At the SevenNet-0 (machine-learned potential) level, CsAgCl2 in P4/nmm shows a volume of 33.3 Å^3/atom. As measured, CsAgCl2 (Cmcm) has a volume of 29.84 Å³/atom (diffraction).

According to GGA-PBE, ZrVCo2Si2 in Pmn21 has a volume of 13.5 Å^3/atom.

According to PET-OMat-S+D3(BJ) (machine-learned potential), monoclinic AgAlCl$_4$ in C2/m has a volume of 22.4 Å^3/atom.

At the Stillinger-Weber (force field) level, monoclinic CdHg$_2$Zn$_5$S$_8$ in Pm shows a volume of 21.7 Å^3/atom.

According to SevenNet-0 (machine-learned potential), hübnerite (WMnO4) has a volume of 12.2 Å^3/atom. In the lab, WMnO4 (P2/c) shows a volume of 11.58 Å³/atom (diffraction).

At the GGA-PBEsol level, SrMgSe2 in P4/mmm shows a volume of 25.7 Å^3/atom.

At the PET-OMat-S (machine-learned potential) level, PtNiGeSi in Pmn21 shows a volume of 14.6 Å^3/atom.

According to EAM (force field), Fe6PtNi in P-6m2 has a volume of 11.6 Å^3/atom.

According to GGA-PBEsol, orthorhombic HfZrSi$_2$ in Pmc2$_1$ has a volume of 17.0 Å^3/atom.

At the PET-OMAD-S+D3(BJ) (machine-learned potential) level, HfNBr in Pmmn shows a volume of 19.7 Å^3/atom. When it is measured, the volume is 21.12 Å³/atom (diffraction).

At the GGA-PBE level, tetragonal Sr$_2$NbTiO$_6$ in P4/mmm shows a volume of 13.0 Å^3/atom.

At the GGA-PBE level, AgCuIn4 in I422 shows a volume of 21.9 Å^3/atom.

At the LDA level, tetragonal CuSnO$_2$ in P4mm shows a volume of 13.6 Å^3/atom.

At the PET-MAD-S 1.6 (machine-learned potential) level, zinc-blende SiGe shows a volume of 21.4 Å^3/atom.

At the GGA-PBE level, tetragonal TiTaCo$_6$ in P4/mmm shows a volume of 11.9 Å^3/atom.

At the PET-OMat-S (machine-learned potential) level, rhombohedral Pt$_4$Bi$_3$Sb$_5$ in R3 shows a volume of 24.6 Å^3/atom.

At the PET-OMat-S (machine-learned potential) level, cubic Al$_3$BN$_4$ in P$\bar{4}$3m shows a volume of 9.4 Å^3/atom.

At the r²SCAN level, LiGaSe2 in I-42d shows a volume of 23.3 Å^3/atom. In the lab, LiGaSe2 (Pna21) shows a volume of 22.98 Å³/atom (diffraction).

According to RPBE, ZnAl2O4 spinel in Fd-3m has a volume of 10.0 Å^3/atom. Experiment gives it a volume of 9.44 Å³/atom (diffraction).

According to rigid-ion Morse (force field), orthorhombic GeSi$_3$O$_8$ in Pmmm has a volume of 8.6 Å^3/atom.

According to GGA-PBEsol, triclinic B$_3$C$_6$P$_2$N in P1 has a volume of 7.4 Å^3/atom.

According to SevenNet-l3i5+D3(BJ) (machine-learned potential), triclinic ZrGeSi$_4$N$_8$ in P1 has a volume of 10.7 Å^3/atom.

According to PET-OMat-S (machine-learned potential), NaSc3HgSb4 in P-43m has a volume of 34.0 Å^3/atom.

According to PBE+D3(BJ), Zr3TaTe8 in P2/m has a volume of 27.2 Å^3/atom.

According to GGA-PBEsol, β-Ge3N4 in P63/m has a volume of 12.4 Å^3/atom.

According to GGA-PBEsol, trigonal BeZn$_2$S$_3$ in P3m1 has a volume of 17.6 Å^3/atom.

At the PET-OMAD-S (machine-learned potential) level, monoclinic AgCu$_2$Al$_3$ in P2/m shows a volume of 14.2 Å^3/atom.

At the GGA-PBEsol level, SnGe3 in R3m shows a volume of 25.8 Å^3/atom.

According to GGA-PBE, monoclinic YAl$_5$N$_6$ in C2/m has a volume of 9.6 Å^3/atom.

According to GGA-PBE, orthorhombic TaNbAs$_2$O$_{10}$ in Pmc2$_1$ has a volume of 16.3 Å^3/atom.

At the GGA-PBE level, orthorhombic Ga$_2$AlAs$_2$Sb in Imm2 shows a volume of 25.8 Å^3/atom.

At the GGA-PBEsol level, trigonal InGaP$_2$ in P3m1 shows a volume of 22.7 Å^3/atom.